When TiTa2Si2C5 [P3m1] (pressure: 20 GPa) is calculated with r²SCAN, the relative volume change is -8.086 %.
We ran PET-OMat-S (machine-learned potential) on InVO4 [Cmcm] and found that its bulk modulus B is 76 GPa. In the lab, InVO4 (Cmcm) shows a bulk modulus of 69 GPa (powder, synchrotron X-ray diffraction in a diamond-anvil cell).
We ran GGA-PBEsol on Ag2BaGeSe3S [Cm] and found that its mean atomic volume is 25.1 A^3/atom.
We ran r²SCAN on Hf2Sn [P63/mmc] and found that its mean atomic volume is 21.3 A^3/atom.
We ran PET-OMat-S (machine-learned potential) on Au5PtPdFe [Pmm2] (remark: not the ground state) and found that its lowest ω_opt(Γ) (< 0 if imaginary) is 54.20 cm-1.
When CuAg4Cl5 [R3m] is calculated with r²SCAN, the harmonic average of the effective mass of holes over crystal directions is 1.542 m_e.
When B2 SrTe (pressure: 2 GPa) is calculated with HSE, the computed direct band gap is 0.982 eV, the harmonic average of the effective mass of holes over crystal directions is 0.254 m_e and the median optical transition energy is 5.323 eV. As measured, SrTe (Fm-3m) at ambient pressure has a smallest direct gap of 3.6 eV (optical spectroscopy).
When C4H5BrClN3 [P-1] is calculated with r2SCAN+D3(BJ) (remark: without LO-TO splitting), the top zone-centre optical mode is 3522 cm-1.
We ran WC on MoPb3O6 [C2/m] (under biaxial strain of -2% in the (001) plane) and found that its conduction-band effective mass is 0.64 m_e.
When Al9Ag2Cu4 [C2/m] (uniaxial [010] strain of +1.5%) is calculated with r²SCAN, the longest Cu bond length in the first coordination shell is 2.935 Å and the average strain perpendicular to the loading direction is -0.502 %.
When SnInAg [C2/m] (uniaxial [001] strain of +2%) is calculated with mBEEF, the electronic density of states near the Fermi level (within about 0.2 eV) is 0.446 states/eV per atom.
We ran GGA-PBEsol on Ba9Ge4O [I4/m] (uniaxial [001] strain of +1.5%) and found that its strain energy per atom is 1.061 meV atom⁻¹ and its uniaxial normal stress (compression negative) is 0.675 GPa.
When GaSnAgF6 [P3] is calculated with rev-vdW-DF2, the computed energy gap is 3.53 eV.
We ran GGA-PBEsol on PbAgNi2 [P4/mmm] and found that its ΔEf is 0.20 eV atom⁻¹.
When Ga3PtY4 [Imm2] (pressure: 1.5 GPa) is calculated with r²SCAN, the computed energy gap is 0.00 eV.
When SnPb4Se2Te3 [R3m] is calculated with revTPSS (remark: doubtful: it includes the strain energy of another functional's geometry), the ΔEf is -0.44 eV atom⁻¹.